DFT results

Mg2Hg4S3Te3 (P3m1) was studied in PET-OMat-S (machine-learned potential), where its bulk modulus equals 39 GPa.
Within PET-OMat-S (machine-learned potential), Ta2W2Ti (Cm) (-1.2% uniaxial strain along [001]) is found to have a volume of 17.0 A^3/atom.
Within PET-OMat-S+D3(BJ) (machine-learned potential), ordered SrZr0.5Ti0.5O3 (P4/mmm) (P4/mmm order with 33% unlike pairs) is found to have a volume of 13.2 A^3/atom.
Within SCAN, Co5Pd (Amm2) (+3% biaxial strain in the (001) plane) is found to have a magnetic moment of 1.60 μB per atom.
V3As2Se3 (P-62m) was studied in PBEsol (remark: not the ground state), where its E_form equals -0.29 eV per atom.
Hg4Sb (R-3m) (at 4.5 GPa) was studied in PBEsol, where its lattice constant a equals 3.258 Å, its density equals 13.71 g/cm^3, its ⟨dNN⟩ equals 3.047 Å, its longest Sb bond length in the first coordination shell equals 3.258 Å and its ΔV/V equals -7.280 %.
Ca6Sb3Br2Cl (P31m) was studied in LAK (remark: doubtful: it includes the strain energy of another functional's geometry), where its E_form equals -1.57 eV per atom.
Within RPBE, Mo3Sb2 (R-3m) is found to have a density of states N(E) averaged over approximately EF ± 0.2 eV of 0.750 states/eV per atom.
PdMg (Pm-3m) (on the lattice of MgAg) was studied in r²SCAN, where its density of states N(E) averaged over approximately EF ± 0.2 eV equals 0.418 states/eV per atom.
Within PBE, NiGd (Cmcm) is found to have a volume of 20.6 A^3/atom. When it is measured, the volume is 20.62 Å³/atom (diffraction).
Within PBE, BiGaPb6 (R-3m) is found to have a density of 10.34 g/cm^3, a ⟨dNN⟩ of 3.375 Å, a lattice constant a of 5.532 Å, a c-axis length of 27.66 Å and an average distance from the Pb site to its first coordination shell of 3.540 Å.
TiLi2O3 (Immm) was studied in TASK, where its calculated Eg^dir equals 3.234 eV.
YSc2InN4 (R-3m) (-2.4% uniaxial strain along [0001]) was studied in optB88-vdW, where its calculated E_gap equals 0.78 eV.
Within LAK, a sheet of Pb2SSe (on the lattice of Sn2SSe) (remark: doubtful: the k-points may have missed a band edge, or a crossing of bands) is found to have a calculated Eg^dir of 1.423 eV.
zinc-blende FeN was studied in PBE, where its density of states N(E) averaged over approximately EF ± 0.2 eV equals 0.652 states/eV per atom and its average electron speed at the Fermi level equals 3.644 10⁵ m/s.
MoW2NbS8 (Pmm2) (+1% biaxial strain in the (010) plane) was studied in LDA, where its density of states N(E) averaged over approximately EF ± 0.4 eV equals 0.234 states/eV per atom, its total energy per atom referenced to zero strain equals 3.129 meV per atom and its mean in-plane normal stress in the tension-positive convention equals 2.857 GPa.
FeVP2S6 (C2) was studied in rVV10, where its maximum local spin moment equals 2.961 Bohr magnetons.
Within PBEsol, GeSi2O6 (C2) (+1% uniaxial strain along [001]) (remark: doubtful) is found to have a directionally averaged hole effective mass (harmonic mean) of 3.588 mₑ.
HfCrAs4 (Cm) (on the lattice of HfMoAs4) was studied in PBEsol (remark: doubtful: the gap is so narrow that the bands may be crossed or inverted), where its calculated Eg^dir equals 0.174 eV.
Within r²SCAN, PbCdZn2 (F-43m) (remark: doubtful) is found to have a density of states N(E) averaged over approximately EF ± 0.2 eV of 0.351 states/eV per atom.
Within PBEsol+D3(BJ), ordered In0.5Ga0.5N (Pna2_1) (remark: doubtful: it includes the strain energy of another functional's geometry) is found to have a ΔE relative to P-6m2 of -257.9 meV per atom.
PdLaMg6 (Amm2) (at 1.5 GPa) was studied in r²SCAN, where its calculated E_gap equals 0.00 eV.
Within SevenNet-0 (machine-learned potential), Ni2PtMn3Sb3 (P3m1) (-3% biaxial strain in the (0001) plane) is found to have a total energy per atom referenced to zero strain of 11.64 meV per atom and a mean in-plane normal stress in the tension-positive convention of -3.245 GPa.
Within PET-OMat-S (machine-learned potential), GaIn2As3 (I-4m2) (on the lattice of In2GaSb3) is found to have a min. optical phonon freq. at Γ (imag. as negative) of 53.32 1/cm.
CsRb3Se6 (Cm) was studied in PBEsol, where its min. Rb–1NN distance equals 3.395 Å and its longest Rb bond length in the first coordination shell equals 3.946 Å.
In2SbCl (R-3m) was studied in PBE, where its density of states N(E) averaged over approximately EF ± 0.2 eV equals 0.475 states/eV per atom and its average electron speed at the Fermi level equals 5.115 10⁵ m/s.
Within PBEsol, Mn6Fe3GeSi2 (P-3m1) is found to have a magnetic moment of 0.54 μB per atom.
Within GFN1-xTB (tight binding), SnSi6C3 (Cm) (+5.4% shear strain between [100] and [010]) is found to have a density of states N(E) averaged over approximately EF ± 0.2 eV of 0.251 states/eV per atom.
Within PBE, HfZrN2 (P-6m2) (+1.2% uniaxial strain along [0001]) (remark: doubtful) is found to have an average electron speed at the Fermi level of 5.586 10⁵ m/s.
Within PET-OMat-S (machine-learned potential), alpha-BiI (C2/m) (started as C2/m (form 2)) (remark: doubtful: it includes the strain energy of another functional's geometry) is found to have an E_form of -0.35 eV per atom.
Within PBEsol, Ni2VSi (Fm-3m) is found to have a min. optical phonon freq. at Γ (imag. as negative) of 142.4 1/cm.
ordered IrAuGa1.5Al1.5 (Pm) (-1.6% uniaxial strain along [001]) was studied in PET-MAD-S 1.6 (machine-learned potential), where its volume equals 16.4 A^3/atom.